Computed values

Within DFT-PBEsol, Ni2 Pd3 Pt1 Si3 in #38 (+1.5% isotropic strain within the (001) plane) is found to have a volume per atom of 13.1 Å³/atom.
Li2 Mn1 Se4 Si1 in #121 (+1.5% isotropic strain within the (001) plane) was studied in DFT (r2SCAN), where its volume per atom equals 23.4 Å³/atom.
Mg1 N2 Zr1 in #141 was studied in DFT-PBEsol, where its volume per atom equals 11.3 Å³/atom.
Co1 Pt2 W1 in #63 (at p = 4 GPa) was studied in PET-OMat-S (machine-learned potential), where its volume per atom equals 14.1 Å³/atom.
Within DFT-PBEsol, Ga1 Mn3 Sc2 in #166 (at p = 5 GPa) is found to have a volume per atom of 13.7 Å³/atom.
In experiments on unstrained SrZrO3 (Pnma), the volume is 13.79 Å³/atom (diffraction). orthorhombic SrZrO₃ in #62 (uniaxial [100] strain of +1.2%) was studied in PET-OMAD-S (machine-learned potential), where its volume per atom equals 13.7 Å³/atom.
Within MACE-MPA-0 (machine-learned potential), Cd1 Ce1 Ni1 in #189 is found to have a volume per atom of 21.0 Å³/atom.
Within DFT-PBEsol, Co2 Fe4 Mn1 Pd1 in #47 is found to have a volume per atom of 11.6 Å³/atom.